First-principles data

In experiments on Ti2Yb2O7 (Fd-3m), the bulk modulus is 219 GPa (high-pressure X-ray diffraction). Within r²SCAN+D4, pyrochlore Ti2Yb2O7 is found to have a bulk modulus of 206 GPa. In the lab, CsCl (Pm-3m) shows a highest zone-centre phonon of 101 cm⁻¹ (film, far-infrared transmission). alpha-CsCl was studied in DFT (PBE) (remark: without LO-TO splitting), where its highest zone-center phonon equals 74 cm-1. Ni2Sc (Fd-3m, cubic) was studied in BLYP, where its spin moment of Sc equals 0.00 μB and its spin moment of Ni equals 0.00 μB. Within G0W0 from HSE06, beta-SrCN2 (structure from r2SCAN relaxation) is found to have a calculated least direct gap of 6.83 eV.